Calculated properties

According to SCAN, cubic CdS (space group F$\bar{4}$3m, #216) (under 6 GPa) has a mean electron mass of 0.16 electron masses. In the lab, CdS (P63mc) at ambient pressure shows an electron mass of 0.2 m_e (at Γ). According to GLLB-SC, ZnMgSe$_2$ (space group Cm, #8) has a mean electron mass of 0.19 electron masses. At the LDA level, zinc-blende ZnTe shows a mean electron mass of 0.08 electron masses. When it is measured, the electron mass is 0.13 m_e. At the LDA level, NaCl-type SrO ((001) in-plane biaxial strain of +2.25%) shows a mean electron mass of 0.50 electron masses. Experimentally, unstrained SrO (Fm-3m) has an electron mass of 0.77 m_e (polaron, Hall mobility). According to PBEsol, Na$_3$KO$_2$ (space group Pn$\bar{3}$m, #224) has a mean electron mass of 0.33 electron masses. At the r2SCAN+rVV10 level, InBPSb (space group R3m) (+3% biaxial strain in the (0001) plane, other dimensions held) (remark: doubtful) shows a mean electron mass of 0.12 electron masses. According to PBEsol, InB$_2$N$_2$P (space group P3m1, #156) has a mean electron mass of 0.22 electron masses. According to PBEsol, Mg$_2$CaSb$_2$ (space group P$\bar{3}$m1, #164) ((0001) in-plane biaxial strain of -0.5%) has a mean electron mass of 0.29 electron masses. According to PBEsol+D3(BJ), GaBPSb (space group P3m1, #156) ((0001) plane strained biaxially by +3%, remaining dimensions unchanged) has a mean electron mass of 0.27 electron masses. At the LDA level, rhombohedral TiBaO$_3$ shows a mean electron mass of 0.77 electron masses. When TiBaO3 (P4mm) is measured, the electron mass is 6.5 m_e (n-type). According to LDA, CuPt-ordered InAlP2 (space group R3m) has a mean electron mass of 0.32 electron masses. At the PBEsol level, Zn$_3$MgSe$_4$ (space group I$\bar{4}$2m, #121) shows a mean electron mass of 0.12 electron masses.